First-principles data

Within HSE06, N2OZn2Zr (P63mc) is found to have a cell volume per atom of 12.2 Å3/atom.

Within r²SCAN+U+rVV10, cubic STO is found to have a rigidity modulus of 125 GPa and a Young's modulus (Y) of 308 GPa. When SrTiO3 (Pm-3m) is measured, the shear modulus is 115 GPa and the Young's modulus is 285 GPa.